Calculated properties

Calculations on MgZnO2 (space group Cmmm) with WC yield a theoretical smallest direct gap of 2.013 eV. Experiment gives MgZnO2 (alloy, P63mc) a band gap of 4.5 eV (film).